Calculated properties

The (101) facet of CaSnS₂ (P4/nmm) (slab thickness = 7.6 Å) was studied in DFT (r2SCAN), where its electron affinity χ equals 3.8 eV. The (100) facet of NiFe (P4/nmm) (slab thickness = 4.9 Å) was studied in vdW-DF-cx, where its total magnetic moment per atom equals 1.7 μB/atom. Within DFT-PBEsol, SrThCl6 (R-3) (remark: doubtful) is found to have a hole eff. mass (directional harmonic avg.) of 3.619 m_e. Within WC, the (111) facet of WIr₃ (Pm3̄m) (slab thickness = 4.5 Å) is found to have a D(E) averaged from about 0.2 eV below to about 0.2 eV above E_F of 1.161 states/eV per atom. Within DFT (r2SCAN), a neutral Ni vacancy (VNi) in PdNiCuIn₂ (P3m1) (vs. pure elements, 30 atoms/cell) is found to have a defect formation energy of -0.1 eV. Within SevenNet-l3i5 (machine-learned potential), TaNiSi (Pnma) is found to have a compression modulus of 212 GPa. A neutral Sr vacancy (site 2 of 2) in Sr3HfAl2O9 (P-3m1) (45-atom cell) was studied in DFT (LDA), where its D(E) averaged from about 0.4 eV below to about 0.4 eV above E_F equals 0.691 states/eV per atom. The (11-20) surface of KTaO3 (R-3) (8.1 Å film) was studied in r2SCAN+rVV10, where its E_vac − E_VBM equals 6.9 eV. SrN (strontium mononitride) (C2/m) was studied in DFT (r2SCAN), where its lattice parameter a equals 13.58 Å, its lattice parameter b equals 3.768 Å and its c equals 6.730 Å. As measured, SrN (C2/m) has a = 13.46, b = 3.81, c = 6.723 Å (diffraction, on the paper's own axes). Within HSEsol, a neutral As vacancy (VAs) (site 6 of 6) in ordered Ga₀.₃₇₅Al₀.₆₂₅As (Cm) (32-atom supercell) (remark: doubtful) is found to have a total magnetic moment per cell of 0.500 Bohr magnetons and a largest atomic spin magnetic moment of 0.051 Bohr magnetons. Within HISS+SOC, the (100) facet of RbKBi₂O₄ (C2) (slab thickness = 16.3 Å) (remark: doubtful: it includes the strain energy of another functional's geometry) is found to have a surface energy per unit area of 0.4 J/m2. Substitutional Te on the P site (TeP) in Al₂PBi (I4̄2d) (1 out of 8) was studied in DFT (LDA), where its substitution energy E_sub equals 1.2 eV. AgAlSTe (I2₁2₁2₁) was studied in DFT (r2SCAN) (remark: doubtful: two programs disagree under PBEsol), where its average volume per atom equals 26 Å³/atom. A neutral La vacancy (VLa) (next to 1 As, 2 S and 3 Te) in La₈AsTe₄S₃ (R3̄m) (vs. pure elements, 32 atoms/cell) was studied in hybrid DFT (HSE06) (remark: doubtful: it includes the strain energy of another functional's geometry), where its defect formation energy equals 2.7 eV. Within HISS, the (110) surface of Nb2MoCo (Fm-3m) (8.8 Å film) is found to have a D(E) averaged from about 0.2 eV below to about 0.2 eV above E_F of 0.484 states/eV per atom, an electron spin polarization in an energy window around E_F of 32.26 % and a largest atomic spin magnetic moment of 1.903 Bohr magnetons. YAuBi₂ (P4/mmm) was studied in r2SCAN+rVV10+SOC, where its D(E) averaged from about 0.4 eV below to about 0.4 eV above E_F equals 0.469 states/eV per atom.